Simulation summary

- Ta₂YLaO₈ in C2, no. 5, -2.4% biaxial strain parallel to (100), zero out-of-plane strain: PBEsol elastic strain energy 18.61 meV atom⁻¹, direction-averaged in-plane stress σip (positive for tension) -9.672 GPa
- VO₂ in P4₂/mnm, no. 136, same cell size and shape as SnO₂: PW91 magnetization M 0.33 μB/atom
- MoWTe₄ in P6̄m2, no. 187: PBE+D3(BJ) effective mass of electrons 0.42 m₀
- Mg₃PSb in P3m1, no. 156, 2 GPa: PBEsol (remark: without LO-TO splitting) highest-frequency Γ mode without LO–TO splitting 314 cm^-1
- Pd₂CaAs₂ in I4/mmm, no. 139: r2SCAN DOS within ~0.2 eV of EF 0.369 states/eV per atom
- matlockite (PbFCl), (100) in-plane biaxial strain of -2%: HSE06@PBE calculated band gap 4.44 eV [experiment: unstrained PbFCl (P4/nmm): band gap = 5.2 eV (single crystal, reflection spectroscopy)]
- Al₄NiEu in P2₁/m, no. 11: PBE+U E_f -0.42 eV/atom
- A15 IrCr₃: PET-MAD-S 1.6 (machine-learned potential) lowest Γ-point phonon frequency excluding acoustic modes (imaginary reported as negative) -71.21 cm^-1
- Cs4CdNi3F12 in R-3m: WC (remark: doubtful) effective mass of electrons 6.96 m₀
- WO₃ in Pm3̄m, no. 221: HSE06@PBE calculated band gap 2.15 eV [experiment: WO3 (P21/c): band gap = 2.76 eV]
- Nb2S3Se in P3m1, at 1.5 GPa: r2SCAN+D3(BJ) V/N 19.5 Å^3/atom
- AlScO₃ in P3m1, no. 156, 10 GPa: B3PW91 calculated band gap 6.11 eV
- purple gold (Al₂Au), [001] axis strained uniaxially by -0.8%: PBE+D3(BJ) DOS within ~0.2 eV of EF 0.301 states/eV per atom, Fermi-surface average of vF 10.90 10⁵ m/s, elastic strain energy 0.237 meV atom⁻¹, uniaxial normal stress (compression negative) -0.566 GPa
- ZnMgTe₂ in R3m, no. 160: r2SCAN calculated band gap 1.99 eV
- Al₄GaInP₆ in C222, no. 21, [010] axis strained uniaxially by -1.5%: PBEsol V/N 21.0 Å^3/atom
- ZrSiO4 in P21/c: PBE+D3(BJ)-ATM V/N 10.1 Å^3/atom [experiment: ZrSiO4 (I41/amd): volume = 10.88 Å³/atom (diffraction)]